BaSr₂Hf₃O₉ (Cmmm), cell parameters taken from BaSr₂Ti₃O₉; WC; theoretical E_g^dir: 3.769 eV
TaTiC₂ (P4/mmm); PBE; second-order elastic constant C13: 124.0 GPa; second-order elastic constant C33: 629.1 GPa; second-order elastic constant C44: 187.5 GPa; Hill-averaged Poisson ratio: 0.207; longitudinal sound velocity v_l (polycrystalline): 7.684 km/s; isotropic aggregate V_S: 4.672 km/s
GeBi2Te4, sheet; PBEsol; hole effective mass (harmonic mean over directions): 0.485 m₀
defect chalcopyrite cadmium gallium selenide; PBEsol; effective mass of electrons: 0.13 m₀; vs experiment: electron mass = 0.14 m_e (single crystal, 13 K, analysis of measured exciton spectra)
Cs₂ClBr (P4/mmm); MACE-MPA-0 (machine-learned potential); bulk modulus B_0: 14 GPa
Pb₄SSeTe₂ (Pm); r2SCAN+rVV10; atomic volume: 31.9 A^3/atom
InAl₃Sb₄ (P-4m2); PET-MAD-S 1.6 (machine-learned potential); second-order elastic constant C44: 32.29 GPa
Al₂NP (P3m1); PET-OMAD-S (machine-learned potential) (remark: without LO-TO splitting); top zone-centre optical mode: 720 cm^-1
antifluorite lithium telluride, pressure: 1 GPa; r2SCAN; lattice parameter a: 6.423 angstrom; volumetric mass density: 3.547 g/cm3; ⟨d_NN⟩: 2.781 angstrom; shortest center-to-vertex distance in the Li coordination polyhedron: 2.781 angstrom; largest Li–ligand distance in the first coordination shell: 2.781 angstrom; change in cell volume: -3.503 %; vs experiment: Li2Te (cF12, Fm-3m) at ambient pressure: a = 6.51 Å; Li2Te (fluorite, Fm-3m) at ambient pressure: density = 3.39 g/cm³ (X-ray)
ScGe2TaO6 (Fm-3m); SevenNet-l3i5 (machine-learned potential) (remark: without LO-TO splitting); top zone-centre optical mode: 894 cm^-1
Ga₄NPAs₂ (I-4); HSE06@PBE; theoretical E_g^dir: 1.182 eV
SrPd2BiP (I4mm); r2SCAN; lattice parameter a: 4.465 angstrom; lattice parameter c: 11.00 angstrom; volumetric mass density: 8.188 g/cm3; ⟨d_NN⟩: 2.674 angstrom
SbInSeTe₂, nanosheet; r2SCAN+D3(BJ) (remark: doubtful); electron affinity (EA): 4.22 eV
RbNiBr3 (P63/mmc), on the lattice of RbNiCl3; PBE; net magnetic moment μ: 0.40 μ_B/atom
AlB₂N₃ (Cmc2₁); AM05; effective mass of electrons: 0.88 m₀
Ta2Mo2Co11Ni (Amm2); MACE-MPA-0 (machine-learned potential) (remark: without LO-TO splitting); top zone-centre optical mode: 257 cm^-1
Ge₂SbGaTe₅ (P3m1), +1% biaxial (0001) strain at constant perpendicular cell length; rev-vdW-DF2; strain energy: 1.574 meV/atom; average of the two in-plane principal stresses (tension taken as positive): 0.958 GPa
HfRh3 (Pm-3m), -2.4% biaxial strain in the (001) plane; rev-vdW-DF2 (remark: without LO-TO splitting); top zone-centre optical mode: 220 cm^-1
zinc selenate (Pnma); PBE; theoretical VBM–CBM gap: 2.12 eV
TaNb₃N₄ (C2), shear strain of +2.25% between the [100] and [001] directions; PBEsol; ⟨d_NN⟩: 2.202 angstrom; shortest center-to-vertex distance in the Ta coordination polyhedron: 2.200 angstrom; largest Ta–ligand distance in the first coordination shell: 2.244 angstrom
Ti₂MoIrSi₄ (Pm), biaxial ε_∥ = -4.5%, (001) plane; revPBE (remark: doubtful: the average over energy may be far from the value at the Fermi level itself, and can even change the other way); DOS near E_F (about ±0.2 eV): 0.483 states/eV per atom
WMo₃Te₈ (Pm), +3% biaxial (001) strain at constant perpendicular cell length; PBE+D3(BJ); ⟨d_NN⟩: 2.741 angstrom; shortest center-to-vertex distance in the Mo coordination polyhedron: 2.700 angstrom; largest Mo–ligand distance in the first coordination shell: 2.968 angstrom
Ta4VC5 (C2/m); PBEsol (remark: doubtful: it includes the strain energy of another functional's geometry); enthalpy of formation: -0.61 eV/atom
Cu₂CdSnO₄ (P-3m1); PBE+D3(BJ) (remark: doubtful); shortest center-to-vertex distance in the Cu coordination polyhedron: 2.036 angstrom; largest Cu–ligand distance in the first coordination shell: 2.036 angstrom
Mn3Ni (Pm-3m); PBE (remark: not the ground state); spin polarisation in the vicinity of the Fermi level: 14.85 %; largest single-site spin moment (m_max): 0.388 Bohr magnetons
Cu3Au-type Ni₃In; PBEsol (remark: without LO-TO splitting); top zone-centre optical mode: 257 cm^-1
ZrGe3O8 (Pmmm); MACE-MPA-0 (machine-learned potential); atomic volume: 10.7 A^3/atom
Mg₄HfTiO₈ (C2/m); r2SCAN; lattice parameter a: 10.49 angstrom; b-axis length: 5.991 angstrom; lattice parameter c: 6.118 angstrom; volumetric mass density: 4.779 g/cm3; ⟨d_NN⟩: 1.987 angstrom; lattice parameter β (conventional cell): 125.3 degrees
PdAuSn₈ (C222), biaxial ε_∥ = +2%, (001) plane; PET-OMAD-S (machine-learned potential); atomic volume: 24.6 A^3/atom
GaB₃N₂P₂ (Pmm2); PBEsol+D3(BJ) (remark: without LO-TO splitting); top zone-centre optical mode: 1463 cm^-1
InS (P63/mmc); PBE+D3(BJ); total-energy difference E − E_P-6m2: 0.89 meV/atom
Mg₂CdZn₂O₅ (R3m), +3% [0001] uniaxial strain; mBJ; hole effective mass (harmonic mean over directions): 1.407 m₀